Simulation summary

Within DFT (PBE), YScAl2O6 (space group P-3m1) (+0.5% biaxial strain in the (10-10) plane) is found to have a calculated minimum direct energy gap of 4.084 eV.

Within HSE06@PBE, Ge2SiN4 (space group Cc) (+1.2% biaxial strain in the (001) plane) is found to have a calculated minimum direct energy gap of 3.969 eV.

InAlPAs (space group P3m1) was studied in DFT (PBE), where its calculated minimum direct energy gap equals 0.633 eV.

ordered Mg0.5Zn0.5Se (space group Cm) (+1.6% biaxial strain in the (100) plane) was studied in HSE06@PBE, where its calculated minimum direct energy gap equals 2.777 eV.

Experiment gives GeO2 (rutile, P42/mnm) a band gap of 4.68 eV. beta-quartz GeO2 (space group P6222) was studied in HSE06@PBE, where its calculated minimum direct energy gap equals 5.183 eV.

Zn2TiSnO6 (space group R3) was studied in mBJ, where its calculated minimum direct energy gap equals 3.777 eV.

MgSnO2 (space group P4mm) (at 4 GPa) was studied in LDA (VWN), where its calculated minimum direct energy gap equals 1.602 eV.

Measurements on CdTe (F-43m) find a band gap of 1.4 eV (298 K, direct). zincblende CdTe (space group F-43m) was studied in WC, where its calculated minimum direct energy gap equals 0.644 eV.

Experimentally, unstrained SiC (cubic, F-43m) has a smallest direct gap of 6.0 eV (300 K). Within GW (G0W0@PBE), 4H-SiC (space group P63mc) (+1% biaxial strain in the (11-20) plane) is found to have a calculated minimum direct energy gap of 4.183 eV.

When MgSiN2 (Pna21) is measured, the smallest direct gap is 6.35 eV (film, optical transmittance). Within r2SCAN meta-GGA, chalcopyrite MgSiN2 (space group I-42d) is found to have a calculated minimum direct energy gap of 4.280 eV.

Within HSE06@PBE, Tl2MoO6 (space group P-31m) is found to have a calculated minimum direct energy gap of 2.735 eV.

Within HSE06@PBE, Sr2HfSnO6 (space group P4/m) is found to have a calculated minimum direct energy gap of 5.790 eV.

Measurements on La2O3 (C-form, Ia-3) find an optical gap of 5.6 eV (film, onset of strong absorption, UV absorption edge). Within HSE06@PBE, hexagonal La2O3 (space group P-3m1) is found to have a calculated minimum direct energy gap of 5.816 eV.

Within optB88-vdW, WMo3Se2Te6 (space group P3m1) (+1.5% uniaxial strain along [0001]) is found to have a calculated minimum direct energy gap of 0.893 eV.

When SiO2 (P42/mnm) is measured, the optical gap is 8.75 eV (single crystal, 290 K, optical absorption threshold). Within HSE06 hybrid DFT, high cristobalite (SiO2) is found to have a calculated minimum direct energy gap of 7.115 eV.

Within rVV10, ordered Sn0.5Ge0.5O2 (space group P-3m1) (-2% biaxial strain in the (0001) plane) is found to have a calculated minimum direct energy gap of 1.810 eV.

YInGa4Al2N8 (space group Pm) (-2.4% uniaxial strain along [100]) was studied in DFT (PBEsol), where its calculated minimum direct energy gap equals 1.516 eV.

Experiment gives In2O3 (Ia-3) a band gap of 2.6 eV. Within r2SCAN+SOC, In2O3 (space group R3m) is found to have a calculated minimum direct energy gap of 1.520 eV.

Within r2SCAN meta-GGA, Li16Ta2N8O (space group R-3) is found to have a calculated minimum direct energy gap of 4.019 eV.

InGa3Te4 (space group P3m1) was studied in r2SCAN+rVV10, where its calculated minimum direct energy gap equals 0.633 eV.

Ge2HfN4 (space group Pm) (+4.5% biaxial strain in the (010) plane, other dimensions held) was studied in DFT (PBEsol), where its calculated minimum direct energy gap equals 0.941 eV.

A 2D sheet of GeS was studied in HSE06@PBE, where its calculated minimum direct energy gap equals 1.974 eV.

vacancy-ordered double perovskite K2TiCl6 was studied in PBE0, where its calculated minimum direct energy gap equals 4.172 eV.

Within DFT (PBE), NaLaTi2O6 (space group Amm2) is found to have a calculated minimum direct energy gap of 2.482 eV.